At the SCAN0 level, trigonal Na2SnF6 (No. 162) shows a calculated electronic band gap of 8.98 eV.
At the DFT-PBEsol level, RuAl (Cmme) shows a calculated electronic band gap of 0.00 eV. In the lab, RuAl (Pm-3m) shows a band gap of 0 eV (metallic, no gap).
According to GW (G0W0 from r2SCAN), orthorhombic MgSiO3 (No. 72) has a calculated electronic band gap of 7.38 eV. Experimentally, MgSiO3 (enstatite, Pbca) has a band gap of 8.8 eV (300 K, normal-incidence specular reflectance).
At the AM05 level, cubic NbCo2Cu (No. 225) shows a calculated electronic band gap of 0.00 eV.
At the DFT (LDA) level, monoclinic ordered Mg0.25Cd0.25Hg0.5Se (No. 6) (on the lattice of MgCdHg2S4) (remark: doubtful: a control may not isolate what it is meant to, or may not be quite as described) shows a calculated electronic band gap of 0.70 eV.
At the DFT (LDA) level, LiZnP (F-43m) (at 9 GPa) shows a calculated electronic band gap of 0.91 eV. In the lab, LiZnP (F-43m) at ambient pressure shows a band gap of 2.04 eV (optical measurement at room temperature).
According to HISS, cubic CsRbNaAlH6 (No. 216) (+0.5% biaxial strain in the (001) plane) has a calculated electronic band gap of 3.75 eV.
At the DFT (LDA) level, trigonal ordered In0.5Al0.5MoO4 (No. 164) (+1% biaxial strain in the (0001) plane) shows a calculated electronic band gap of 3.25 eV.